{"formula": "bcc Nb(311) surface", "case": "5.0 Å thin film", "measured": "work function 4.29 eV ((311) face)", "xc": "DFT (PBEsol)", "electron work function [eV]": 3.72}
{"formula": "FeCoPd2", "sg": "Pmmm", "case": "(110) surface, 8.8 Å film", "xc": "DFT (PBE)", "electron work function [eV]": 4.83}
{"formula": "Pb2SSe", "sg": "R-3m", "case": "(11-20) surface, 6.4 Å film", "xc": "DFT (PBE)", "electron work function [eV]": 4.36}
{"formula": "FeN", "case": "(110) film, thickness ≈ 9 Å, Al substituted for the outermost Fe", "xc": "revPBE", "electron work function [eV]": 4.31}
{"formula": "TiOBr", "sg": "Pmmn", "case": "sheet, 2 layers", "xc": "rev-vdW-DF2", "electron work function [eV]": 5.07}
{"formula": "C", "case": "Si substitutional (Si_{C}) in a sheet, x_Si = 1.85%", "xc": "DFT (PBE)", "remark": "doubtful", "electron work function [eV]": 4.22}
{"formula": "MnFe2Ni3(110) surface", "sg": "Pmmm, No. 47", "case": "4.0 Å thin film", "xc": "DFT (r2SCAN)", "electron work function [eV]": 4.71}
{"formula": "HfMoN2", "sg": "P-6m2", "case": "(11-20) surface, 7.3 Å film", "xc": "DFT (PBEsol)", "electron work function [eV]": 4.09}
{"formula": "Ta3Se5S", "case": "sheet", "xc": "DFT (PBEsol)", "electron work function [eV]": 5.59}
{"formula": "2H-AgCoO2", "sg": "P63/mmc", "case": "(11-20) surface, 4.3 Å film", "xc": "DFT (PBE)", "electron work function [eV]": 4.61}
{"formula": "Fe3Ni(110) surface", "sg": "Fm-3m, No. 225", "case": "6.0 Å thin film", "xc": "DFT (PBEsol)", "electron work function [eV]": 4.88}
{"formula": "MnFe5(100) surface", "sg": "P2/m, No. 10", "case": "4.8 Å thin film", "xc": "DFT (PBEsol)", "electron work function [eV]": 4.24}
{"formula": "TiAl2", "case": "(010) film, thickness ≈ 12 Å, Ir substituted for the outermost Al", "xc": "DFT (PBEsol)", "electron work function [eV]": 4.18}
{"formula": "1T-IrTe2", "case": "sheet, 3L", "measured": "IrTe2 (P-3m1): work function 5.3 eV (single crystal, (001) face, 298 K, photoemission secondary-electron edge)", "xc": "PBE+D3(BJ)", "electron work function [eV]": 4.88}
{"formula": "AgSnSe2", "sg": "R-3m", "case": "(11-20) surface, 6.1 Å film", "xc": "DFT (PBE)", "electron work function [eV]": 4.66}
{"formula": "Ta3CN2(010) surface", "sg": "Amm2, No. 38", "case": "18.3 Å thin film", "xc": "rev-vdW-DF2", "electron work function [eV]": 4.73}
{"formula": "hcp Y(0001) surface", "case": "8.4 Å thin film", "measured": "Y (P63/mmc): work function 3.07 eV (thermionic)", "xc": "DFT (PBE)", "electron work function [eV]": 3.29}
{"formula": "MoP(11-20) surface", "sg": "P-6m2, No. 187", "case": "6.4 Å thin film", "xc": "DFT (LDA)", "electron work function [eV]": 4.83}
{"formula": "TaNbWC3(010) surface", "sg": "Imm2, No. 44", "case": "4.4 Å thin film", "xc": "RPBE", "electron work function [eV]": 3.51}
{"formula": "Fe3C", "case": "(100) film, thickness: approx. 8 Å", "xc": "DFT (r2SCAN)", "electron work function [eV]": 4.01}
{"formula": "CuNi3Sn2", "case": "(001) film, ~13 Å thick ({001} of the parent tetragonal lattice), outermost Sn replaced by Al", "xc": "DFT (LDA)", "electron work function [eV]": 4.39}
{"formula": "ordered NiGe0.5Si0.5(001) surface", "sg": "P21/m, No. 11", "case": "5.7 Å thin film", "xc": "DFT (PBE)", "electron work function [eV]": 4.15}
{"formula": "Mo3Nb2VS12", "case": "sheet", "xc": "DFT (PBE)", "electron work function [eV]": 6.01}
{"formula": "Ti2MoSi6(001) surface", "sg": "C222, No. 21", "case": "12.9 Å thin film", "xc": "DFT (PBEsol)", "electron work function [eV]": 3.74}
{"formula": "PdNiGe2(010) surface", "sg": "Pmc21, No. 26", "case": "6.0 Å thin film", "xc": "BLYP", "electron work function [eV]": 4.00}
{"formula": "HfNbS4", "case": "neutral Hf-site vacancy (V_{Hf}) in a sheet, 36-atom simulation cell, biaxially strained in-plane by +1%", "xc": "DFT (PBEsol)", "electron work function [eV]": 5.65}
{"formula": "BaMn2Sb2(101) surface", "sg": "I4/mmm, No. 139", "case": "4.2 Å thin film", "xc": "DFT (LDA)", "remark": "not the ground state", "electron work function [eV]": 4.29}
{"formula": "YInN2(110) surface", "sg": "P4/mmm, No. 123", "case": "7.2 Å thin film", "xc": "DFT (PBE)", "electron work function [eV]": 3.75}
{"formula": "CdMn3Te4(10-10) surface", "sg": "P-3m1, No. 164", "case": "11.0 Å thin film", "xc": "RPBE", "remark": "not the ground state", "electron work function [eV]": 4.59}
{"formula": "cementite-type Pd3P(010) surface", "case": "11.1 Å thin film", "xc": "DFT (LDA)", "electron work function [eV]": 4.59}
{"formula": "D019 MgCd3", "sg": "P63/mmc", "case": "(0001) surface, 12.6 Å film", "xc": "DFT (PBE)", "electron work function [eV]": 3.99}
{"formula": "MgNi2O3(10-10) surface", "sg": "P-3m1, No. 164", "case": "7.7 Å thin film", "xc": "DFT (PBEsol)", "remark": "doubtful", "electron work function [eV]": 4.91}